DFT results

Within DFT (r2SCAN), CsRbH4N2 [Pm] is found to have a calculated min. direct gap of 2.511 eV.

ordered PbHg$_{0.5}$Zn$_{1.5}$O$_3$ [No. 156] was studied in hybrid DFT (HSE06), where its average volume per atom equals 16 Å³/atom.

Within DFT (PBEsol), CuAuSn8 [C222] is found to have a DOS within ~0.2 eV of E$_F$ of 0.458 states/eV per atom.

Within MACE-MPA-0 (machine-learned potential), Sc$_3$Pd$_2$Ru [No. 123] is found to have an elastic stiffness c44 of 46.98 GPa, a VRH Poisson's ratio of 0.319, a longitudinal wave velocity of the polycrystalline aggregate of 4.994 km/s, a polycrystalline transverse sound velocity of 2.575 km/s and a Θ$_D$ (elastic) of 330.3 K.

gamma-nitrogen (N) (at 1 GPa) was studied in HSE06+D3, where its calculated E$_g$ equals 8.7 eV. Experiment gives N2 (Pa-3) an optical gap of 8.5 eV (film, 6 K, VUV absorption).

Within DFT (r2SCAN), CuAlTe2 [I-42d] (-1.5% biaxial strain in the (100) plane) (remark: without LO-TO splitting) is found to have a highest Γ-point phonon frequency of 322 cm^-1.

Within HISS, yttrium niobate (YNbO$_4$) [No. 13] (-2.4% uniaxial strain along [100]) is found to have a calculated min. direct gap of 6.261 eV, a strain energy E$_s$ of 5.855 meV/atom and a uniaxial stress (tension positive) of -6.403 GPa. When unstrained YNbO4 (C2/c) is measured, the optical gap is 4.4 eV (luminescence excitation spectrum).

Ta$_3$Sc$_2$Zn [No. 123] was studied in vdW-DF3-opt2, where its average volume per atom equals 18 Å³/atom.

Within PET-OMat-S (machine-learned potential), CdAlPSe [No. 160] is found to have a lowest q = 0 optical phonon frequency ν$_{opt}$ (minus sign if imaginary) of 63.23 cm^-1.

MgCu$_4$S$_3$Te$_2$ [No. 160] was studied in DFT (r2SCAN), where its lowest q = 0 optical phonon frequency ν$_{opt}$ (minus sign if imaginary) equals 20.49 cm^-1.

Within rev-vdW-DF2, ordered NbS$_{0.75}$Se$_{1.25}$ [No. 156] is found to have a DOS within ~0.4 eV of E$_F$ of 0.739 states/eV per atom.

Hf3Te2 [I4/mmm] (+1.5% biaxial strain in the (001) plane, other dimensions held) was studied in rVV10, where its lowest q = 0 optical phonon frequency ν$_{opt}$ (minus sign if imaginary) equals 54.91 cm^-1.

Within r²SCAN+rVV10, ZnCo$_3$Ge$_2$ [No. 191] is found to have a magnetic moment per atom of 0.4 μB/atom.

Ga$_2$At$_3$ [No. 141] was studied in PET-MAD-S 1.6 (machine-learned potential), where its lowest q = 0 optical phonon frequency ν$_{opt}$ (minus sign if imaginary) equals -39.26 cm^-1.

GdFe$_2$Si$_2$ [No. 139] was studied in DFT (PBEsol), where its lowest q = 0 optical phonon frequency ν$_{opt}$ (minus sign if imaginary) equals 137.9 cm^-1.

Within HSE03, L10 NiFe [P4/mmm] (+1.5% biaxial strain in the (110) plane) is found to have a calculated E$_g$ of 0.0 eV.

Within hybrid DFT (HSE06), ordered Cd$_{0.25}$Zn$_{0.75}$S$_{0.75}$Se$_{0.25}$ [No. 160] (+1.5% shear strain between [0001] and [11-20]) is found to have a calculated E$_g$ of 2.3 eV.

Within PBEsol0, ZnIn$_2$ZrN$_4$ [No. 82] is found to have a calculated min. direct gap of 3.599 eV, a modulus of rigidity (Hill average) of 54.01 GPa, a Hill Young's modulus E$_H$ of 145.4 GPa, an elastic stiffness c11 of 201.7 GPa, an elastic stiffness c12 of 138.8 GPa and an elastic stiffness c13 of 137.1 GPa.

Hf$_3$TiCN$_3$ [No. 47] was studied in DFT (PBEsol), where its enthalpy of formation equals -1.7 eV atom⁻¹.

ordered PtGe$_{0.5}$Si$_{0.5}$ [No. 31] was studied in DFT (PBEsol), where its enthalpy of formation equals -0.6 eV atom⁻¹.

Within PET-MAD-S 1.6 (machine-learned potential), LuSeF [No. 194] is found to have an enthalpy of formation of -3.0 eV atom⁻¹.

Within HISS, ScPt$_2$In [No. 63] is found to have a DOS within ~0.2 eV of E$_F$ of 0.373 states/eV per atom.

ordered Ga$_{0.8}$Al$_{0.2}$P$_{0.4}$Sb$_{0.6}$ [No. 160] was studied in DFT (LDA), where its DOS within ~0.2 eV of E$_F$ equals 0.028 states/eV per atom.

ordered Mg$_{0.75}$Cd$_{1.25}$C [No. 215] was studied in DFT (LDA), where its average volume per atom equals 15 Å³/atom.

MgHfIrZn [No. 216] (on the lattice of MgTiIrZn) was studied in DFT (r2SCAN), where its mean nearest-neighbour distance equals 2.697 angstrom and its mean distance d$_{avg}$ of the 8 nearest atoms from the Hf site equals 2.697 angstrom.

TiGeTe [No. 129] was studied in PBEsol+DMFT, where its long-time d-shell moment in the paramagnet (maximum over sites) equals 0.083 Bohr magnetons, its max. d-shell μ$_{inst}$ equals 1.622 Bohr magnetons and its m*/m$_{band}$ equals 1.124.

Within DFT (PBEsol), BaSr3Hf4O12 [P4/mmm] (remark: without LO-TO splitting) is found to have a highest Γ-point phonon frequency of 798 cm^-1.

zinc-blende ZnO (+2.4% uniaxial strain along [001]) was studied in rSCAN, where its strain energy E$_s$ equals 1.360 meV/atom and its uniaxial stress (tension positive) equals 1.556 GPa.

Within r²SCAN+D3(BJ), Pt$_5$In [No. 189] is found to have an enthalpy of formation of -0.2 eV atom⁻¹.

Within SOGGA, ordered CdS$_{0.4}$Se$_{0.2}$Te$_{0.4}$ [No. 12] is found to have a DOS within ~0.2 eV of E$_F$ of 0.172 states/eV per atom.

CuSn$_4$ [No. 68] (-1% uniaxial strain along [010]) was studied in HISS, where its DOS within ~0.2 eV of E$_F$ equals 0.358 states/eV per atom and its uniaxial stress (tension positive) equals -0.930 GPa.

Within DFT (PBEsol), Al$_5$Zn [No. 187] is found to have a lowest q = 0 optical phonon frequency ν$_{opt}$ (minus sign if imaginary) of 31.83 cm^-1, a ρ$_{ab}$ (phonon-limited, 300 K) of 4.908 μΩ-cm, a c-axis resistivity due to electron-phonon scattering at 300 K of 4.457 μΩ-cm, an electron-phonon coupling constant λ of 0.513 and an electron mean free path (EMFP) at 300 K of 13.90 nm.